{"compound": "zircon terbium vanadate", "method": "revPBE+D3", "lattice constant a [Å]": 7.179, "lattice constant c [Å]": 6.320, "experiment": "a = 7.177, c = 6.329 Å (diffraction)"}
{"compound": "half-Heusler NiDySb", "method": "BLYP", "lattice constant a [Å]": 6.468, "experiment": "a = 6.298 Å (powder)"}
{"compound": "Cs", "space_group": "Im-3m", "method": "optB86b-vdW", "lattice constant a [Å]": 5.944, "experiment": "a = 6.05 Å (bcc)"}
{"compound": "Al20V2La", "space_group": "Fd-3m", "method": "LDA", "lattice constant a [Å]": 14.367, "experiment": "a = 14.622 Å (CeCr2Al20-type cubic, powder, 300 K, X-ray diffraction)"}
{"compound": "Sn3HgCs2Se8", "space_group": "P212121", "method": "r2SCAN+D3", "lattice constant a [Å]": 7.984, "lattice constant b [Å]": 12.709, "lattice constant c [Å]": 18.613, "experiment": "a = 7.92, b = 12.666, c = 18.538 Å (293 K, diffraction, on the paper's own axes)"}
{"compound": "Sc5Si3", "space_group": "P63/mcm", "method": "rev-vdW-DF2", "lattice constant a [Å]": 7.857, "lattice constant c [Å]": 5.787, "experiment": "a = 7.861, c = 5.812 Å (Mn5Si3 type)"}
{"compound": "CaV2O6 (calcium metavanadate)", "space_group": "C2/m", "method": "rVV10", "lattice constant a [Å]": 9.828, "lattice constant b [Å]": 3.663, "lattice constant c [Å]": 7.200, "cell angle β [degrees]": 105.40, "experiment": "a = 10.049, b = 3.671, c = 7.033 Å (powder XRD, on the paper's own axes)"}
{"compound": "nitinol austenite", "method": "revTPSS", "lattice constant a [Å]": 2.974, "experiment": "a = 3.007 Å (B2)"}
{"compound": "rock-salt europium(II) sulfide", "method": "AM05", "lattice constant a [Å]": 5.739, "experiment": "a = 5.968 Å (rocksalt, 298.15 K)"}
{"compound": "AgInTe2 (silver indium telluride)", "space_group": "I-42d", "method": "r2SCAN+D3", "lattice constant a [Å]": 6.484, "lattice constant c [Å]": 12.741, "experiment": "a = 6.42, c = 12.59 Å (chalcopyrite, 298 K)"}
{"compound": "tetragonal spinel lithium zinc niobate", "method": "r2SCAN+D4", "lattice constant a [Å]": 6.059, "lattice constant c [Å]": 8.328, "experiment": "a = 6.08, c = 8.399 Å (diffraction)"}
{"compound": "Bi6Cu3S10I", "space_group": "Pnma", "method": "PBE", "lattice constant a [Å]": 17.716, "lattice constant b [Å]": 4.032, "lattice constant c [Å]": 27.634, "experiment": "a = 17.476, b = 4.008, c = 27.391 Å (296 K, diffraction, on the paper's own axes)"}
{"compound": "paraelectric antimony sulfoiodide", "space_group": "Pnma", "method": "PBEsol", "lattice constant a [Å]": 8.462, "lattice constant b [Å]": 4.038, "lattice constant c [Å]": 10.173, "experiment": "a = 8.49, b = 4.16, c = 10.1 Å (diffraction, on the paper's own axes)"}
{"compound": "α-manganese molybdate", "space_group": "C2/m", "method": "r2SCAN0", "lattice constant a [Å]": 10.479, "lattice constant b [Å]": 9.489, "lattice constant c [Å]": 7.134, "cell angle β [degrees]": 106.19, "experiment": "a = 10.469, b = 9.516, c = 7.143 Å (single crystal, single-crystal X-ray diffraction, on the paper's own axes)"}
{"compound": "Na2WO4 (sodium tungstate)", "space_group": "Fd-3m", "method": "r2SCAN0", "lattice constant a [Å]": 9.051, "experiment": "a = 9.13 Å (spinel, 298 K)"}
{"compound": "InPS4", "space_group": "I-4", "method": "HSE06+D3", "lattice constant a [Å]": 5.526, "lattice constant c [Å]": 9.073, "experiment": "a = 5.59 Å (tetragonal)"}